First-principles data

the orthorhombic HgZn<sub>2</sub>S<sub>3</sub> (1 0 0) surface (Imm2) (5.8 Å film) was studied in HSE, where its calculated E<sub>g</sub> equals 2.8 eV. rhombohedral BaCa<sub>3</sub>Zr<sub>2</sub>Ti<sub>2</sub>O<sub>12</sub> (R3m) was studied in WC, where its calculated E<sub>g</sub> equals 2.6 eV. A (110)-oriented film of AuAg<sub>8</sub> (about 12 Å thick ({100} on the underlying cubic axes), with Cd for the outermost Ag) was studied in GGA-PBEsol, where its calculated E<sub>g</sub> equals 0.0 eV. Within HSE12+SOC, the tetragonal ZrW<sub>2</sub>MoN<sub>2</sub> (1 1 0) surface (P4mm) (4.3 Å film) is found to have a calculated E<sub>g</sub> of 0.0 eV. Within HSEsol, the orthorhombic TiV<sub>6</sub>Mo<sub>5</sub> (0 1 0) surface (Cmmm) (12.9 Å film) is found to have a calculated E<sub>g</sub> of 0.0 eV. The (101) surface of CoNi4Cu (P4/mmm) (9.6 Å film) was studied in HSE, where its calculated E<sub>g</sub> equals 0.0 eV. Within rev-vdW-DF2, the trigonal VWTaC<sub>3</sub> (11-20) surface (P3m1) (4.6 Å film) is found to have a calculated E<sub>g</sub> of 0.0 eV. Within HSEsol, tetragonal Ir<sub>5</sub>Rh<sub>4</sub> (I4/mmm) is found to have a calculated E<sub>g</sub> of 0.0 eV. The (100) surface of BaIrRhP2 (I-4m2) (5.9 Å film) was studied in r²SCAN, where its calculated E<sub>g</sub> equals 0.0 eV. Within HSE, trigonal InAl<sub>3</sub>P<sub>2</sub>Sb<sub>2</sub> (P3m1) is found to have a calculated E<sub>g</sub> of 1.0 eV. the tetragonal BaLaS<sub>2</sub>F (1 0 0) surface (P4/nmm) (6.3 Å film) was studied in HSEsol, where its calculated E<sub>g</sub> equals 1.2 eV. Within HSE06+D3(BJ), monoclinic PtPdSeS<sub>3</sub> (Cm) is found to have a calculated E<sub>g</sub> of 0.8 eV. Within DFT-LDA, the rhombohedral YScSe<sub>2</sub> (11-20) surface (R3m) (7.6 Å film) is found to have a calculated E<sub>g</sub> of 0.0 eV. cubic Mn<sub>4</sub>Fe<sub>3</sub>RuNi<sub>4</sub>Ga<sub>4</sub> (P-43m) was studied in HSE, where its calculated E<sub>g</sub> equals 0.0 eV. the monoclinic PdAu<sub>3</sub>Al (1 1 0) surface (C2/m) (11.4 Å film) was studied in HISS, where its calculated E<sub>g</sub> equals 0.0 eV. the monoclinic FePdNi<sub>4</sub> (1 1 0) surface (C2/m) (12.8 Å film) was studied in GGA-PBEsol, where its calculated E<sub>g</sub> equals 0.0 eV. Li2CaGe (Fm-3m) was studied in HSE12s+SOC, where its calculated E<sub>g</sub> equals 0.3 eV. the tetragonal Hf<sub>4</sub>CuZn<sub>3</sub> (1 1 0) surface (P4/mmm) (4.6 Å film) was studied in HSE, where its calculated E<sub>g</sub> equals 0.0 eV. Within r²SCAN, the hexagonal YScCTe (11-20) surface (P6<sub>3</sub>mc) (3.7 Å film) is found to have a calculated E<sub>g</sub> of 1.8 eV. Ba5SrLu4O10Te2 (I4mm) was studied in r²SCAN, where its calculated E<sub>g</sub> equals 2.7 eV. filled beta-Mn-type Mo<sub>3</sub>Pt<sub>2</sub>N was studied in HISS, where its calculated E<sub>g</sub> equals 0.0 eV. Within HSE, the orthorhombic CoNiB (0 1 0) surface (Fdd2) (4.6 Å film) is found to have a calculated E<sub>g</sub> of 0.0 eV. Experiment gives RbLaS2 (R-3m) a band gap of 3.84 eV (doped, band edge in photoluminescence excitation). The (11-20) surface plane of RbLaS2 (R-3m) (8.5 Å slab) was studied in HSE, where its calculated E<sub>g</sub> equals 3.5 eV. Within HSE, the tetragonal BaCo<sub>2</sub>N<sub>2</sub> (1 0 1) surface (I4/mcm) (5.0 Å film) is found to have a calculated E<sub>g</sub> of 0.0 eV.